Calculated properties

[DFT-PBE] gadolinium orthoborate (GdBO3) [P21/c]: maximum local moment m_max = 6.79 μB, magnetisation μ_0M = 0.00 T, energy change from FM to the most stable non-FM ordering = -2.7 meV per magnetic atom; vs measured: GdBO3 (C2/c): saturation moment per atom 1.32 μB (powder, 2 K, magnetisation saturated in 9 T)
[r2SCAN+U] FeLu2O4 [I41/amd]: maximum local moment m_max = 3.45 μB, magnetisation μ_0M = 0.00 T, energy change from FM to the most stable non-FM ordering = -2 meV per magnetic atom
[r2SCAN+U] Mo5Li4F19 [C2/m] (remark: the magnetic order is undecided): maximum local moment m_max = 1.74 μB, magnetisation μ_0M = 0.00 T, energy change from FM to the most stable non-FM ordering = -5 meV per magnetic atom
[r2SCAN+U+rVV10] Cs2MnI6 [Fm-3m]: maximum local moment m_max = 4.15 μB, magnetisation μ_0M = 0.10 T, magnitude of the spin polarization at the Fermi level = 58 %, energy change from FM to the most stable non-FM ordering = 44 meV per magnetic atom
[DFT-r2SCAN] SnAlFeMn [I-4m2]: maximum local moment m_max = 3.36 μB, magnetisation μ_0M = 0.00 T, magnitude of the spin polarization at the Fermi level = 0.0 %, energy change from FM to the most stable non-FM ordering = -87.5 meV per magnetic atom
[r2SCAN+U] NiLa2GeO6 [R-3]: maximum local moment m_max = 1.69 μB, magnetisation μ_0M = 0.00 T, energy change from FM to the most stable non-FM ordering = -9.4 meV per magnetic atom
[DFT-r2SCAN] CrKTe2 [R-3m] (remark: the magnetic order is undecided): maximum local moment m_max = 3.26 μB, magnetisation μ_0M = 0.29 T, energy change from FM to the most stable non-FM ordering = 0.2 meV per magnetic atom
[r2SCAN+U] manganic oxide (Mn2O3) [C2/c]: maximum local moment m_max = 3.43 μB, magnetisation μ_0M = 1.76 T, energy change from FM to the most stable non-FM ordering = 4 meV per magnetic atom; vs measured: Mn2O3 (Pbca): ordered moment 3.1 μB (for Mn, 2 K, neutron powder diffraction)
[DFT-PBE] Ni2EuB2C [I4/mmm]: maximum local moment m_max = 6.39 μB, magnetisation μ_0M = 0.00 T, magnitude of the spin polarization at the Fermi level = 0.0 %, energy change from FM to the most stable non-FM ordering = -1 meV per magnetic atom
[DFT-PBEsol] Be3CuTi2 [R-3m]: maximum local moment m_max = 0.72 μB, magnetisation μ_0M = 0.36 T, magnitude of the spin polarization at the Fermi level = 26 %, energy change from FM to the most stable non-FM ordering = 27 meV per magnetic atom; vs measured: TiBe1.5Cu0.5 (alloy, Fd-3m): saturation moment per atom 0.08 μB (from spontaneous magnetization)
[r2SCAN+U+rVV10] WMnCdI7 [C2/m]: maximum local moment m_max = 4.62 μB, magnetisation μ_0M = 0.00 T, energy change from FM to the most stable non-FM ordering = -3 meV per magnetic atom
[r2SCAN+U] VGaO3 [R3c]: maximum local moment m_max = 1.56 μB, magnetisation μ_0M = 0.47 T, energy change from FM to the most stable non-FM ordering = 6 meV per magnetic atom